rhombohedral ordered Cd0.5Hg0.5S0.5Se0.5 (space group R3m), -1.5% uniaxial deformation along [0001] / revPBE+D3(BJ) (remark: doubtful: the gap is so narrow that the bands may be crossed or inverted) / theoretical lowest direct bandgap: 0.045 eV
rhombohedral S2SnZn (space group R3m), (0001) plane strained biaxially by -1.2% / HSE06@PBE / theoretical lowest direct bandgap: 1.808 eV
GaTe, sheet / r²SCAN / theoretical lowest direct bandgap: 2.291 eV
trigonal ordered Mg0.25Zn0.75Se (space group P3m1) / WC / theoretical lowest direct bandgap: 1.436 eV
Pb2BiNbO6 (space group Pmm2) / HSEsol / theoretical lowest direct bandgap: 2.474 eV
orthorhombic GaHgInS4 (space group Aem2) / WC / theoretical lowest direct bandgap: 0.789 eV
orthorhombic F2Ge (space group P212121) / PBE0@PBE / theoretical lowest direct bandgap: 6.346 eV
monoclinic SSeW (space group Cm), (001) plane strained biaxially by -2% / HSE06@PBE / theoretical lowest direct bandgap: 2.286 eV [measured: SSeW (alloy, P63/mmc): optical gap = 1.77 eV (1 layer, micro-photoluminescence peak)]
Y2TaNbO8 (space group C2), -2.4% biaxial strain in the (010) plane / GGA-PBE / theoretical lowest direct bandgap: 3.871 eV
InGaN2 (space group R3m), +1% uniaxial strain along [0001], other dimensions held / GGA-PBEsol (remark: doubtful: the gap is so narrow that the bands may be crossed or inverted) / theoretical lowest direct bandgap: 0.120 eV [measured: In0.5Ga0.5N (alloy, wurtzite, P63mc): band gap = 1.75 eV (film, 295 K, optical absorption)]
orthorhombic ordered Sn0.5Si0.5O2 (space group Cmmm), +0.5% uniaxial deformation along [001] / HSE06@PBE / theoretical lowest direct bandgap: 3.638 eV
HfWO5 (space group Pm), at 5 GPa / LDA / theoretical lowest direct bandgap: 1.685 eV
CdSnF6 (space group R-3) / PBEsol+D3(BJ) / theoretical lowest direct bandgap: 3.772 eV
GeSi2 (space group Imm2) / HSE06@PBE / theoretical lowest direct bandgap: 1.614 eV
trigonal ordered In0.5Ga0.5Se0.5S0.5 (space group P3m1), at 2 GPa / PBE+D3(BJ) / theoretical lowest direct bandgap: 0.661 eV
rhombohedral HgPb3Se4 (space group R3m) / LDA / theoretical lowest direct bandgap: 0.681 eV
rhombohedral Li2MoO6Zr (space group R3) / HSE06@PBE / theoretical lowest direct bandgap: 4.547 eV
trigonal AgCl2Na (space group P-3m1), (0001) plane strained biaxially by -0.75% / HSE06@PBE / theoretical lowest direct bandgap: 3.101 eV
Zn2SSe (space group P3m1) / GW (G0W0 from LDA) / theoretical lowest direct bandgap: 2.125 eV
zinc-blende ClCu, (110) plane strained biaxially by -1.5% / HSE / theoretical lowest direct bandgap: 2.343 eV [measured: unstrained ClCu (F-43m): optical gap = 3.2 eV (Z3 exciton absorption)]
trigonal Ba3HfO9Zr2 (space group P-3m1) / rSCAN / theoretical lowest direct bandgap: 4.054 eV
hexagonal HLi (space group P63/mmc) / GGA-PBEsol / theoretical lowest direct bandgap: 2.811 eV
rhombohedral HgI4Pb (space group R-3m) / r²SCAN+rVV10 / theoretical lowest direct bandgap: 1.873 eV
trigonal CaP2Zn2 (space group P-3m1), (11-20) plane strained biaxially by -0.75% / HSE06@PBE / theoretical lowest direct bandgap: 1.889 eV